DFT results

Within PBEsol, MnCrB₂ (No. 119) (1/1 superlattice) is found to have a total magnetic moment per atom of 0.4 Bohr magnetons per atom.
FrCdAs (No. 187) was studied in HSE06, where its G_VRH equals 15.77 GPa, its isotropic Young's modulus in the Voigt–Reuss–Hill (VRH) scheme equals 39.37 GPa, its C11 equals 68.67 GPa, its C12 equals 26.06 GPa, its C13 equals 6.54 GPa and its C33 equals 37.22 GPa.
Within HSE06, CeSnO₄ (No. 166) (2/2 superlattice) is found to have a bulk modulus B0 of 213 GPa.
Sr₂SiGeO₆ (No. 51) (2/2 superlattice) was studied in r²SCAN, where its density equals 5.923 g/cm^3, its nearest-neighbor distance averaged over all atoms equals 1.998 Å, its lattice parameter a equals 5.273 Å, its b equals 3.746 Å, its c lattice constant equals 10.56 Å and its average distance from Si to its 6 nearest neighbors equals 1.839 Å.
AgAuC₂O₆ (No. 148) (1/1 superlattice) was studied in r²SCAN, where its ΔHf equals -0.8 eV per atom.
TaTiSi4 (P2/c) (2 + 2 superlattice) was studied in r²SCAN, where its Debye temperature ΘD from the average sound velocity equals 603.1 K.
Within PBEsol+DMFT, A15 Cr₃Rh is found to have a largest local d moment surviving at long times in the paramagnet of 0.547 μB, a largest unscreened (instantaneous) d-shell local moment of 2.110 μB and an effective mass enhancement of 1.530.
rock-salt indium monoarsenide (No. 225) was studied in HSE06, where its calculated E_gap equals 0.0 eV. As measured, InAs (F-43m) has a band gap of 0.41 eV (12 K, photoluminescence).
Within SOGGA, Co₂Ni (No. 62) (remark: doubtful: it includes the strain energy of another functional's geometry) is found to have a ΔHf of 0.0 eV per atom.
Cd2SeS (P3m1) (1 + 1 superlattice) was studied in PBEsol, where its bulk modulus B0 equals 56 GPa.
Within HSE06, Ti₄IrCu (No. 123) is found to have a calculated E_gap of 0.0 eV.
MgNbFeCo (No. 123) (2/2 superlattice) was studied in HSE06, where its V/N equals 13 Å³/atom.
Ti₄GaCuZn₆ (No. 13) (2/2 superlattice) was studied in HSE06, where its near-Fermi-level density of states (DOS, window half-width ≈ 0.4 eV) equals 0.344 states/eV per atom, its degree of spin polarisation around EF equals 3.87 % and its largest on-site spin moment equals 1.285 μB.
V4W2MnFe (Pmm2) was studied in PBEsol, where its density equals 11.01 g/cm^3, its nearest-neighbor distance averaged over all atoms equals 2.483 Å, its lattice parameter a equals 2.959 Å, its b equals 4.188 Å, its c lattice constant equals 8.305 Å and its average distance from W to its 14 nearest neighbors equals 2.760 Å.
Pt₁₀CdIn (No. 65) (1/1 superlattice) was studied in SevenNet-0 (machine-learned potential), where its V/N equals 16 Å³/atom.
Within PBEsol, NbPd₂Al (No. 194) is found to have a V/N of 16 Å³/atom.
HfTiCu₃ (No. 99) (1/1 superlattice) was studied in LDA (remark: doubtful: it includes the strain energy of another functional's geometry), where its ΔHf equals -0.1 eV per atom.
BaPtGaGe₂ (No. 107) was studied in OFR2, where its near-Fermi-level density of states (DOS, window half-width ≈ 0.4 eV) equals 0.347 states/eV per atom.
Li₂MnCl₄ (No. 65) was studied in PBEsol (remark: doubtful), where its electron effective mass equals 1.80 mₑ.
Within r²SCAN, Sc₄BC (No. 74) (1/1 superlattice) is found to have a density of 2.949 g/cm^3, a nearest-neighbor distance averaged over all atoms of 2.316 Å, a lattice parameter a of 6.754 Å, a b of 6.819 Å, a c lattice constant of 9.911 Å and an average distance from C to its 6 nearest neighbors of 2.301 Å.
MoWCoNi (No. 123) (2/2 superlattice) was studied in r²SCAN (remark: doubtful), where its ΔHf equals 0.1 eV per atom.
Within PET-OMat-S (machine-learned potential), Nb2NiPtGe2 (Pmc21) (1 + 1 superlattice) is found to have a V/N of 15 Å³/atom.
CuInSeS (No. 81) (2/2 superlattice) was studied in LDA+U, where its electron effective mass equals 0.05 mₑ.
Ir3SiGe (P2/c) (2 + 2 superlattice) was studied in r²SCAN-L (remark: doubtful: it includes the strain energy of another functional's geometry), where its ΔHf equals -0.3 eV per atom.
Within MACE-MPA-0 (machine-learned potential), MnFe₃Co₃Pt (No. 25) (1/1 superlattice) is found to have a ΔHf of 0.0 eV per atom.
Ti₂W₄MnCo (No. 115) (1/1 superlattice) was studied in vdW-DF2, where its near-Fermi-level density of states (DOS, window half-width ≈ 0.4 eV) equals 0.801 states/eV per atom, its degree of spin polarisation around EF equals 6.22 % and its largest on-site spin moment equals 0.496 μB.
Within HSE06, Fe₂CoPt₂Ni (No. 99) is found to have a calculated E_gap of 0.0 eV.
NbMoS4 (R-3m) (2 + 2 superlattice) was studied in r²SCAN-L, where its near-Fermi-level density of states (DOS, window half-width ≈ 0.4 eV) equals 0.517 states/eV per atom.
Within OFR2, SrIrO₃ (No. 63) is found to have a total magnetic moment per atom of 0.1 Bohr magnetons per atom.
Within r²SCAN, ScCo₂AlGa (No. 67) (2/2 superlattice) is found to have a near-Fermi-level density of states (DOS, window half-width ≈ 0.4 eV) of 0.605 states/eV per atom.
Pt₆SnPb (No. 225) (1/1 superlattice) was studied in LAK, where its V/N equals 18 Å³/atom.
AgAuCu2Co2Sn2 (Pmmm) (2 + 2 superlattice) was studied in r²SCAN, where its density equals 10.58 g/cm^3, its nearest-neighbor distance averaged over all atoms equals 2.695 Å, its lattice parameter a equals 4.125 Å, its b equals 4.277 Å, its c lattice constant equals 14.00 Å and its average distance from Ag to its 12 nearest neighbors equals 2.812 Å.